DFT results

formula	symmetry	system	functional	result	measured
chalcopyrite CuAlSe2	I-42d	(110) surface, 10.0 Å film	DFT-LDA	computed lowest direct bandgap 1.386 eV	bulk CuAlSe2 (I-42d): band gap = 2.67 eV (295 K)
GaAl2As3	Imm2	(010) surface, 12.1 Å film	DFT (PBEsol)	specific surface energy 0.83 J/m2	-